Computed values

compound  symmetry  case  experimental value  method  remark  result
WCu3  Pmm2  -  -  DFT-HSE06  -  density of states within about 0.2 eV of the Fermi level 0.430 states/eV per atom; mean Fermi velocity 4.008 10⁵ m/s
ordered AlP0.6Sb0.4  #160  -  -  DFT-HSE06  -  calculated band gap 1.00 eV
Sb2S2Se  #160  -  Sb2S2Se (alloy, Pnma): band gap 1.42 eV (film, optical transmission)  HSE06+D3(BJ)  -  calculated band gap 0.49 eV
InRuZr2  #123  -  -  vdW-DF2  -  volume 21.7 Å³ per atom
Al2Ga2ScN5  #160  -0.5% biaxial strain in the (0001) plane  -  DFT-PBEsol  without LO-TO splitting  highest zone-center phonon frequency 786 cm⁻¹
orthorhombic WP2  -  -  -  DFT-PBEsol  -  lowest optical phonon at the zone centre (negative if imaginary) 163.9 cm⁻¹
HgCu2GeS2Te2  #42  -  -  MACE-MPA-0 (machine-learned potential)  without LO-TO splitting  highest zone-center phonon frequency 274 cm⁻¹
InAuTe2  #1  +1.6% biaxial strain in the (001) plane  -  DFT-r2SCAN  -  volume 33.2 Å³ per atom
GaAl3As3Sb  Cm  -1.5% biaxial strain in the (100) plane, other dimensions held  -  SevenNet-l3i5 (machine-learned potential)  -  lowest optical phonon at the zone centre (negative if imaginary) 57.58 cm⁻¹
MoRuSi  I4mm  -  -  DFT-PBEsol  -  calculated band gap 0.00 eV
NaK3Te4O10  #6  -  -  DFT-PBEsol  doubtful  hole mass (harmonic mean over directions) 2.620 m_e
MgBa2Cl6  #189  -  -  DFT-r2SCAN  -  mean electron effective mass 0.57 electron masses